Computed values

β-Sn (I4$_{1}$/amd) / PBE / mean atomic volume 28 A^3/atom [observed: volume = 27.06 Å³/atom (298 K, diffraction)]